Ti2NbVN4 (C2/m), +3.6% biaxial strain in the (001) plane | GGA-PBEsol | lattice constant a 10.28 Å | lattice constant b 3.094 Å | lattice constant c 5.050 Å | density 6.201 g/cm³ | mean distance to the nearest neighbour 2.069 Å | shortest distance from Ti to its first shell of neighbours 2.023 Å
β-Sn3N4, -0.75% uniaxial strain along [11-20] | GGA-PBE | energy relative to the unstrained cell 0.234 meV/atom | uniaxial stress, positive in tension -0.505 GPa
Fe3Pt2Ni5 (C2/m) | GGA-PBE | density of states within about 0.2 eV of the Fermi level 1.134 states/eV per atom | spin polarisation near the Fermi level -67.94 % | largest spin moment on one atom 2.801 μB
C2 Hf1 Ta1 (P4/mmm) | GGA-PBEsol | lowest optical phonon at the zone centre (negative if imaginary) 162.5 cm⁻¹
Co2 O8 W1 Zr1 (Amm2) | r2SCAN+rVV10 (remark: not the ground state) | calculated band gap 1.02 eV
La3AlO6 (Cm) | MACE-MPA-0 (machine-learned potential) | shear modulus (Hill average) 52.53 GPa | Young's modulus (Hill average) 133.4 GPa | Poisson's ratio (Hill average) 0.270 | longitudinal speed of sound in a polycrystal 5.260 km/s | transverse speed of sound in a polycrystal 2.952 km/s | elastic Debye temperature 397.8 K
rock-salt ScAs (Fm-3m) | GGA-PBE | density 4.816 g/cm³ | mean distance to the nearest neighbour 2.744 Å | lattice constant a 5.489 Å | mean distance from the As site to its 6 nearest neighbours 2.744 Å [expt.: a = 5.464 Å (rock salt (NaCl-type), 300 K, powder XRD)]
C7 Pb1 Si4 (P-6), at 1 GPa | PBE+D3(BJ) | volume 13.1 Å³ per atom